DFT results

PBEsol gives rock-salt SnTe (space group Fm-3m) a volume per atom of 30.9 Å³/atom. In experiments on it, the volume is 31.11 Å³/atom (diffraction). HSEsol gives CdIn2Se4 (space group No. 5) a computed band gap Eg of 1.69 eV. Experimentally, CdIn2Se4 (α, P-42m) has a band gap of 1.55 eV (indirect, photoconductivity). r2SCAN predicts that a two-dimensional crystal of CaH2O2 (ε_biax = +1.5% in plane) has a softest optical mode frequency at q = 0 (negative if unstable) of 242.6 cm⁻¹. rev-vdW-DF2 predicts that Sr2BiTaO6 (space group Pmm2) has a volume per atom of 16.8 Å³/atom. SCC-DFTB (tight binding) predicts that hexagonal diamond Si (ε_biax = +3.6% in the (0001) plane) has a softest optical mode frequency at q = 0 (negative if unstable) of 127.2 cm⁻¹. PBE gives SiSn (space group P3m1) a theoretical density of 4.392 g/cc, a nearest-neighbor distance averaged over all atoms of 2.543 Å, a lattice parameter along the a axis of 4.254 Å, a c-axis lattice parameter of 10.62 Å and an average distance from the Sn site to its 4 nearest neighbors of 2.726 Å. PBE gives ScPO4 (space group I-4) (+1.6% biaxial strain in the (001) plane) a softest optical mode frequency at q = 0 (negative if unstable) of 39.93 cm⁻¹. PBEsol gives Ag2Te (space group No. 64) a bulk modulus B of 68 GPa. As measured, Ag2Te (monoclinic beta-Ag2Te, P21/c) has a bulk modulus of 66.48 GPa (powder, 300 K, high-pressure XRD). LDA gives calcite-type FeBO3 (FM state) a magnetic moment per atom of 0.84 μB/atom. PBE+D3(BJ) predicts that ordered WS0.75Se1.25 (space group No. 156) (ε_biax = +3% in the (0001) plane) has a volume per atom of 19.8 Å³/atom. LDA+U predicts that CrSBr (space group No. 59) (collinear AFM, moments changing sign from one (110) plane to the next) (remark: doubtful: it includes the strain energy of another functional's geometry) has an energy referenced to the state obtained from a ferromagnetic (FM) initial guess of 42.50 meV per Cr atom. EAM (force field) gives Cr3Si-type Mo3Pt (ε_biax = -1% in the (111) plane) a strain energy Es of 3.707 meV/atom and a ⟨σ∥⟩ (tension positive) of -3.714 GPa. PBEsol predicts that YRu3Si2 (space group P6/mmm) (+1.5% biaxial strain in the (10-10) plane) (remark: doubtful) has a density of states within about 0.2 eV of the Fermi energy of 0.839 states/eV per atom. PBEsol gives AuAg (space group No. 59) (at the lattice parameters of AuCu) a density of states within about 0.2 eV of the Fermi energy of 0.232 states/eV per atom and a Fermi velocity averaged over the Fermi surface of 12.93 10⁵ m/s. PBE+D3(BJ) gives In2SbBr (space group No. 187) (4 GPa) a theoretical density of 7.177 g/cc, a nearest-neighbor distance averaged over all atoms of 2.993 Å, a d_min(Sb–first shell) of 3.137 Å, a maximum first-shell Sb–neighbour separation r_max of 3.137 Å and a volumetric strain of -38.86 %. MEAM (force field) predicts that MnFe5Ni6 (space group No. 123) has a Hill-averaged shear modulus GH of 69.41 GPa, an isotropic Young's modulus in the Voigt–Reuss–Hill (VRH) scheme of 184.1 GPa, a C11 of 324.3 GPa, a C12 of 87.35 GPa, a C13 of 113.2 GPa and a C33 of 309.6 GPa.